{"compound": "Ge3Te4", "space_group": "R-3m", "method": "r²SCAN+rVV10", "remark": "without LO-TO splitting", "top zone-centre optical mode [cm^-1]": 203}
{"compound": "AlNbO4", "space_group": "F-43m", "system": "at 4 GPa", "method": "r2SCAN", "remark": "without LO-TO splitting", "top zone-centre optical mode [cm^-1]": 1097}
{"compound": "CdZnSSe", "space_group": "P3m1", "system": "-2.4% biaxial strain in the (0001) plane, other dimensions held", "method": "PBEsol", "remark": "without LO-TO splitting", "top zone-centre optical mode [cm^-1]": 348}
{"compound": "ordered Cd0.5Zn0.5Se", "space_group": "Pmc21, orthorhombic", "method": "PBEsol", "remark": "without LO-TO splitting", "top zone-centre optical mode [cm^-1]": 217}
{"compound": "CN", "space_group": "Pnnm", "system": "+1% uniaxial strain along [010], other dimensions held", "experimental value": "unstrained CN (Pbca): highest zone-centre phonon = 2340 cm⁻¹ (20 K, Raman spectroscopy)", "method": "r2SCAN", "remark": "without LO-TO splitting", "top zone-centre optical mode [cm^-1]": 1343}
{"compound": "In2GaN3", "space_group": "P-3m1, trigonal", "method": "PBEsol", "remark": "without LO-TO splitting", "top zone-centre optical mode [cm^-1]": 558}
{"compound": "Hf2RuNi", "space_group": "P4/mmm", "method": "PBEsol", "remark": "without LO-TO splitting", "top zone-centre optical mode [cm^-1]": 187}
{"compound": "Ca2SnSe2S", "space_group": "Imm2", "system": "+2.25% biaxial strain in the (001) plane", "method": "PBEsol", "remark": "without LO-TO splitting", "top zone-centre optical mode [cm^-1]": 210}
{"compound": "HfZrIn", "space_group": "P4/nmm, tetragonal", "system": "-2.4% (110) biaxial strain", "method": "PBEsol", "remark": "without LO-TO splitting", "top zone-centre optical mode [cm^-1]": 212}
{"compound": "In2AlGaP2Sb2", "space_group": "Cm, monoclinic", "system": "-2.4% (010) biaxial strain", "method": "PBEsol", "remark": "without LO-TO splitting", "top zone-centre optical mode [cm^-1]": 376}
{"compound": "In2GaP2As", "space_group": "I-4m2", "system": "-1.5% biaxial strain in the (001) plane", "method": "PBEsol", "remark": "without LO-TO splitting", "top zone-centre optical mode [cm^-1]": 336}
{"compound": "Li2InGaTe4", "space_group": "I-4", "system": "at 8 GPa", "method": "PBEsol", "remark": "without LO-TO splitting", "top zone-centre optical mode [cm^-1]": 504}
{"compound": "Ga2AlAsSb2", "space_group": "P3m1, trigonal", "method": "PBEsol", "remark": "without LO-TO splitting", "top zone-centre optical mode [cm^-1]": 326}
{"compound": "ScSnTe", "space_group": "P4/nmm, tetragonal", "system": "-0.5% (001) biaxial strain", "method": "LDA", "remark": "without LO-TO splitting", "top zone-centre optical mode [cm^-1]": 204}
{"compound": "ScZnAlO4", "space_group": "R3m", "method": "PBEsol", "remark": "without LO-TO splitting", "top zone-centre optical mode [cm^-1]": 695}
{"compound": "WGe", "space_group": "P213, cubic", "system": "uniaxially strained by -1.5% along [111]", "method": "SevenNet-l3i5 (machine-learned potential)", "remark": "without LO-TO splitting", "top zone-centre optical mode [cm^-1]": 240}
{"compound": "In4N2PAs", "space_group": "I-4, tetragonal", "system": "+1.5% (001) biaxial strain", "method": "PBEsol", "remark": "without LO-TO splitting", "top zone-centre optical mode [cm^-1]": 491}
{"compound": "Ta2NbRu", "space_group": "P4/mmm", "system": "-2.25% biaxial strain in the (100) plane", "method": "HSE06", "remark": "without LO-TO splitting", "top zone-centre optical mode [cm^-1]": 271}
{"compound": "NaLiTa2S4", "space_group": "P-3m1, trigonal", "system": "-1% (0001) biaxial strain", "method": "LDA+SOC", "remark": "without LO-TO splitting", "top zone-centre optical mode [cm^-1]": 441}
{"compound": "Ba2Ir2RhAuB4", "space_group": "C222, orthorhombic", "method": "r2SCAN", "remark": "without LO-TO splitting", "top zone-centre optical mode [cm^-1]": 638}
{"compound": "ordered Cd0.875Hg0.125Se", "space_group": "P3m1, trigonal", "method": "PET-MAD-S 1.6 (machine-learned potential)", "remark": "without LO-TO splitting", "top zone-centre optical mode [cm^-1]": 196}
{"compound": "Y2SeO5", "space_group": "Aem2", "system": "on the lattice of Bi2SeO5", "method": "rVV10", "remark": "without LO-TO splitting", "top zone-centre optical mode [cm^-1]": 754}
{"compound": "ordered Sn0.3Ge0.1Si0.6", "space_group": "R3m, rhombohedral", "method": "PET-OMat-S (machine-learned potential)", "remark": "without LO-TO splitting", "top zone-centre optical mode [cm^-1]": 452}
{"compound": "Cs2AgRhCl6", "space_group": "P-3m1, trigonal", "method": "optB88-vdW", "remark": "without LO-TO splitting", "top zone-centre optical mode [cm^-1]": 292}
{"compound": "TiCuAl2", "space_group": "P4/mmm, tetragonal", "system": "in the ScCuAl2 lattice", "method": "HISS", "remark": "without LO-TO splitting", "top zone-centre optical mode [cm^-1]": 314}
{"compound": "W3Ta8Mo", "space_group": "Immm", "method": "HSE06", "remark": "without LO-TO splitting", "top zone-centre optical mode [cm^-1]": 220}
{"compound": "ordered Sn0.25Si0.75", "space_group": "P-3m1, trigonal", "method": "PBEsol", "remark": "without LO-TO splitting", "top zone-centre optical mode [cm^-1]": 465}
{"compound": "Pb4CdSnSe6", "space_group": "P-3m1, trigonal", "method": "PBEsol", "remark": "without LO-TO splitting", "top zone-centre optical mode [cm^-1]": 157}
{"compound": "K2PtS2", "space_group": "Immm, orthorhombic", "method": "PBEsol", "remark": "without LO-TO splitting", "top zone-centre optical mode [cm^-1]": 353}
{"compound": "Ti6AuAs2", "space_group": "P-62m", "method": "PBEsol", "remark": "without LO-TO splitting", "top zone-centre optical mode [cm^-1]": 313}
{"compound": "Cu2InGaS4", "space_group": "I-4, tetragonal", "system": "sheared by +3.6% between the [001] and [110] axes", "method": "HISS", "remark": "without LO-TO splitting", "top zone-centre optical mode [cm^-1]": 367}
{"compound": "ordered Si0.5Ge0.5Cl2", "space_group": "Pmn21, orthorhombic", "system": "+1% (100) biaxial strain", "method": "r²SCAN+D3(BJ)", "remark": "without LO-TO splitting", "top zone-centre optical mode [cm^-1]": 609}